Compound	Space group	Case	Functional	Remark	Result	measured
MgZrSb2(10-10) surface	P-3m1, no. 164	7.1 Å thick film	DFT-HSE06	doubtful: this k-mesh is coarse for a metal	electron affinity 4.6 eV	-
Nb2CuZn3	P63/mmc	Al substituting for Zn, 1 in 18	DFT-PBEsol	-	substitution energy E_sub -0.7 eV	-
PtAgBi2	P-3m1	-	DFT-PBEsol	-	Debye temperature from elastic wave velocities 162.4 K	-
Ru2CoNi2Al3	R3m, no. 160	-	DFT-HSE06	-	density of states N(E) averaged over approximately E_F ± 0.2 eV 0.324 states/eV per atom; spin polarization around the Fermi energy -21.34 %; highest spin moment of any atom 2.304 μ_B	-
LaTi2Rh2	I4/mmm, no. 139	neutral antisite La on the Ti sublattice (La_Ti), 25-atom supercell, referenced to the pure elements	DFT-r2SCAN	-	ΔE_f 1.4 eV	-
Ga3Al2P4Sb	Imm2	(010) surface, 7.9 Å film	DFT (LDA)	-	VBM depth below vacuum 4.9 eV	-
Y5Au4Al(101) surface	P4/mmm, no. 123	10.5 Å thick film	DFT-r2SCAN	-	density of states N(E) averaged over approximately E_F ± 0.2 eV 0.720 states/eV per atom	-
PdAuNiSn2	P3m1	Pb substituting for Sn (next to 3 Ni and 3 Pd), 1 in 12	AM05	-	density of states N(E) averaged over approximately E_F ± 0.4 eV 0.389 states/eV per atom	-
NiAgCu2In8	C222, no. 21	Li substituting for Cu (Li_Cu) (next to 8 In and 2 Ni), 1/6 substitution	r2SCAN+rVV10	-	density of states N(E) averaged over approximately E_F ± 0.4 eV 0.374 states/eV per atom	-
plattnerite (lead(IV) oxide)	-	Br substituting for O (Br_O), 1/16 substitution	mBEEF	doubtful: it includes the strain energy of another functional's geometry	substitution energy E_sub 1.7 eV	-
SrAl2Ge2O8	P-3, no. 147	-	r2SCAN-L	-	calculated largest energy gap near the Fermi level 4.113 eV; calculated highest occupied to lowest unoccupied eigenvalue gap 4.113 eV	-
AuNiBi2	P-3m1, no. 164	neutral Bi vacancy (V_Bi), 36-atom supercell, referenced to the pure elements	DFT-PBEsol	doubtful	ΔE_f 1.7 eV	-
Hf2TaTe6	C2/m, no. 12	-	DFT (LDA)	-	density of states N(E) averaged over approximately E_F ± 0.4 eV 0.466 states/eV per atom	-
BaMgIn3(100) surface	I-4m2, no. 119	9.5 Å thick film	mTASK	-	vacuum work function 3.1 eV	-
Ir5Rh4(100) surface	I4/mmm, no. 139	16.1 Å thick film	optB88-vdW	-	density of states N(E) averaged over approximately E_F ± 0.2 eV 1.196 states/eV per atom	-
Ag3Pd3Sn2	Pmm2, no. 25	-	DFT-PBEsol	-	average volume per atom 17 A^3/atom	-
Ag2CdP2S6	C2/c	sheet, 1 layer	DFT (LDA)	-	electron affinity 4.4 eV	-
perovskite YGaO3	-	Cd substituting for Y (Cd_Y), 1/8 substitution	DFT-PBEsol	-	substitution energy E_sub 8.3 eV	-
Mg2AgGaSe2S2	Fmm2, no. 42	-	DFT (LDA)	-	median optical excitation energy 5.587 eV; formation energy referenced to the I-42m phases of Mg2AgGaS4 and Mg2AgGaSe4 4.405 meV/atom	-
PbCO2Cl(110) surface	C2/m, no. 12	4.1 Å thick film	DFT (LDA)	-	VBM depth below vacuum 7.1 eV	-
TiTaW	P3m1, no. 156	Hf substituting for Ta (Hf_Ta), 1/9 substitution	HISS	-	density of states N(E) averaged over approximately E_F ± 0.4 eV 0.707 states/eV per atom	-
MgHgZn4Te6	P3m1, no. 156	Al substituting for Zn (Al_Zn) (site 2 of 4), with 6.25% aluminum	DFT-r2SCAN	-	a 4.412 angstrom; cell length c 21.89 angstrom; mean dopant–neighbour distance over the 4 closest atoms 2.680 angstrom; relative change in volume per atom 0.697 %	-
KCeS2	R-3m, no. 166	-	MS1	-	highest spin moment of any atom 0.889 μ_B	ordered moment = 0.32 μB (delafossite, rhombohedral, for Ce, 0.072 K, neutron powder diffraction)
NaLiBe2P2(11-20) surface	P-3m1, no. 164	9.1 Å thick film	DFT-HSE06	-	calculated band gap 2.1 eV	-